DFT results

Nb7MoN8 (space group Pmm2), +2.4% biaxial strain in the (010) plane
functional: GGA-PBEsol
average volume per atom: 11 A^3/atom

NbTaO4 (space group Pmn21)
functional: GGA-PBEsol
average volume per atom: 12 A^3/atom

cubic perovskite HfO3Pb, at 4 GPa, starting from the Pm-3m structure
functional: GGA-PBEsol
average volume per atom: 14 A^3/atom
experiment: HfO3Pb (Pbam) at ambient pressure: volume = 14.12 Å³/atom (diffraction)

NaCl-type CsI
functional: DFT-LDA
average volume per atom: 52 A^3/atom
experiment: CsI (Pm-3m): volume = 47.62 Å³/atom (diffraction)

wurtzite CdS (space group P63mc), +2.4% biaxial strain in the (0001) plane
functional: GGA-PBEsol
average volume per atom: 25 A^3/atom
experiment: unstrained CdS (P63mc): volume = 25.12 Å³/atom (diffraction)

HfTi2NiSi4 (space group Pm), -2% biaxial strain in the (010) plane
functional: PET-OMat-S (machine-learned potential)
average volume per atom: 14 A^3/atom

CuIn (space group Pm-3m)
functional: r²SCAN
average volume per atom: 17 A^3/atom

BaHfO6PbZr (space group Pmmm), under uniaxial strain of +2% in the [010] direction
functional: GGA-PBEsol
average volume per atom: 14 A^3/atom

ZnTa2O6 (space group P42/mnm)
functional: GGA-PBE
average volume per atom: 12 A^3/atom
experiment: ZnTa2O6 (Pbcn): volume = 11.32 Å³/atom (diffraction)

Al2Ba3Si2 (space group Immm)
functional: r²SCAN
average volume per atom: 32 A^3/atom
experiment: volume = 29.86 Å³/atom (diffraction)

GeNi2 (space group P63/mmc), at p = 20 GPa
functional: GGA-PBE
average volume per atom: 11 A^3/atom

AsC2Fe4Mn (space group I4/mcm)
functional: GGA-PBE
average volume per atom: 10 A^3/atom